r²SCAN run on Cu2AgSn (Fm-3m), +1.5% biaxial strain in the (001) plane finished: cell volume per atom = 15.7 Å³ per atom
r²SCAN run on CsKAgScCl6 (F-43m) finished: cell volume per atom = 28.0 Å³ per atom
PBE+D3(BJ) run on tetragonal BiOBr (P4/nmm) finished: cell volume per atom = 20.9 Å³ per atom [experiment: volume = 20.64 Å³/atom (diffraction)]
LDA run on wurtz-stannite MgCu2SiS4 finished: cell volume per atom = 17.9 Å³ per atom [experiment: volume = 18.83 Å³/atom (293 K, diffraction)]
PET-OMAD-S (machine-learned potential) run on GaBP2 (P-4m2) finished: cell volume per atom = 15.4 Å³ per atom
PBE run on Zn2SSe (P63mc), +3% biaxial strain in the (0001) plane finished: cell volume per atom = 22.8 Å³ per atom
PBE run on Ba2SrO3 (P-3m1) finished: cell volume per atom = 20.6 Å³ per atom
PBE run on In2AlGaO6 (R3) finished: cell volume per atom = 11.0 Å³ per atom
PET-OMat-S (machine-learned potential) run on GdCoAgB2 (I-4m2), at 8 GPa finished: cell volume per atom = 12.4 Å³ per atom
GFN1-xTB (tight binding) run on GeSi5 (I-4m2), -2.25% biaxial strain in the (001) plane finished: cell volume per atom = 21.8 Å³ per atom
PET-OMAD-S (machine-learned potential) run on LaY (P-6m2), +3.6% biaxial strain in the (0001) plane finished: cell volume per atom = 34.1 Å³ per atom
PET-OMAD-S (machine-learned potential) run on ordered In0.5Ga0.5Se (I222), +0.75% biaxial strain in the (001) plane finished: cell volume per atom = 24.6 Å³ per atom
r²SCAN run on BaAlGe (P-6m2) finished: cell volume per atom = 28.4 Å³ per atom
PBEsol run on PdAu (R-3m), -1% biaxial strain in the (0001) plane finished: cell volume per atom = 15.8 Å³ per atom
r²SCAN run on L12 FePt3 (Pm-3m) (remark: not the ground state) finished: cell volume per atom = 14.7 Å³ per atom [experiment: volume = 14.42 Å³/atom (diffraction)]
PBE+D3 run on Li2PbSiO4 (Pmmm) finished: cell volume per atom = 10.8 Å³ per atom
SevenNet-l3i5 (machine-learned potential) run on MnBi (P6_3/mmc) finished: cell volume per atom = 23.3 Å³ per atom [experiment: volume = 24.50 Å³/atom (diffraction)]
PBE run on ordered FeS0.5Se0.5 (P2_1/m), -3% uniaxial strain along [100] finished: cell volume per atom = 15.2 Å³ per atom
PBE run on BaSrTi2O6 (P4/mmm), -1.2% biaxial strain in the (100) plane finished: cell volume per atom = 12.5 Å³ per atom
PBE run on Co2PtRh (Cmmm) finished: cell volume per atom = 13.1 Å³ per atom
PBEsol run on Ti2CN (R-3m) finished: cell volume per atom = 9.6 Å³ per atom
MS2 run on Rh (Fm-3m) finished: cell volume per atom = 13.7 Å³ per atom [experiment: volume = 13.75 Å³/atom (diffraction)]
PET-OMat-S (machine-learned potential) run on corundum-type Ga2O3, +1.2% biaxial strain in the (0001) plane finished: cell volume per atom = 10.3 Å³ per atom [experiment: unstrained Ga2O3 (C2/m): volume = 10.44 Å³/atom (273 K, diffraction)]
rigid-ion Morse (force field) run on Mg3ZnO4 (C2/m), C2/m order with 46% unlike pairs finished: cell volume per atom = 9.4 Å³ per atom
EAM (force field) run on Co6PtPd (P4/mmm) finished: cell volume per atom = 12.1 Å³ per atom
MACE-MPA-0 (machine-learned potential) run on ordered Hf0.25Zr0.75O2 (I-42m) finished: cell volume per atom = 11.7 Å³ per atom
PET-MAD-S 1.6+D3(BJ) (machine-learned potential) run on CdSnO3 (R32), +1.5% uniaxial strain along [1-100] finished: cell volume per atom = 12.8 Å³ per atom
PET-OMAD-S (machine-learned potential) run on TiO2 (Fd-3m) finished: cell volume per atom = 24.1 Å³ per atom [experiment: TiO2 (P42/mnm): volume = 10.40 Å³/atom (diffraction)]
PET-MAD-S 1.6 (machine-learned potential) run on Cs2YAgF6 (Fm-3m), +4.5% biaxial strain in the (110) plane finished: cell volume per atom = 20.5 Å³ per atom
MACE-MPA-0+D3(BJ) (machine-learned potential) run on W3MoTeSe7 (Pm) finished: cell volume per atom = 21.1 Å³ per atom
PBE+D3(BJ) run on ordered W0.75Mo0.25S2 (Imm2), -2% biaxial strain in the (010) plane finished: cell volume per atom = 16.8 Å³ per atom
r²SCAN run on ScIn2AlO6 (P-6m2) finished: cell volume per atom = 11.9 Å³ per atom